We ran r²SCAN on SnRb2O3 (Cmcm, #63) and found that its magnetization M is 0.0 μB per atom. When Ra2SiS4 (P21/m) is calculated with HSE06, the calculated energy gap is 4.3 eV. We ran a learned potential, on slabs that it relaxed and DFT didn't on ZnNdON (P63mc, #186) and found that its Wulff-averaged surface energy from slabs optimized by a machine learning interatomic potential without DFT relaxation is 1.02 J/m2, its area fraction of the dominant facet family in the Wulff shape (MLIP-relaxed slabs, no DFT relaxation) is 60 %, its equilibrium crystal shape (ECS) flatness (slabs relaxed by ML potential, not DFT) is 1, its Wulff shape elongation (MLIP-relaxed slabs, no DFT relaxation) is 2.21 and its sphericity of the equilibrium crystal shape from slabs relaxed with a machine-learning potential rather than DFT is 0.87. We ran PBE on Mo(100)|CaO|MnO|CaO at +1.5% strain and found that its work function (WF) is 1.46 eV, its ordering energy E_order is 80.0 meV, its 2D stress of the film is -9.73 N/m and its interfacial work of separation is 1.72 J/m2. We ran r²SCAN+rVV10 on Sr2SiSe4 (P21/m) and found that its formation energy per atom is -1.6 eV atom⁻¹. When Al6LaSr (P4/nmm, #129) is calculated with r²SCAN, the D_calc is 3.51 g cm⁻³, the ΔE vs. competing phases is 43 meV/atom, the cohesive energy Ec is 3.74 eV atom⁻¹ and the D(EF) is 0.33 per eV per atom. We ran r²SCAN on NbP2 (C2/m, #12) and found that its volume is 16 Å³ per atom. When 10^19.6 cm⁻³ Ga-doped Ge–50 at.% Si grown at a temperature of 900 °C is calculated with HSE (25% exact exchange in Si, 33% in Ge), the acceptor depth is 0.0306 eV. Experimentally, AlN (P63mc) has a volume of 10.43 Å³/atom (diffraction). We ran r²SCAN+rVV10 on AlN (Fm-3m, #225) and found that its volume is 8 Å³ per atom. We ran r²SCAN+U on a neutral missing oxygen atom in O1-CoO2 (O-rich chemical potentials) and found that its energy of formation is 1.7 eV. When InAlSb2O8 (C2/c) is calculated with PBE0, the magnetization M is 0.0 μB per atom. We ran r²SCAN on Cu2Ni2Co (I4/mmm, #139) and found that its formation energy per atom is 0.0 eV atom⁻¹.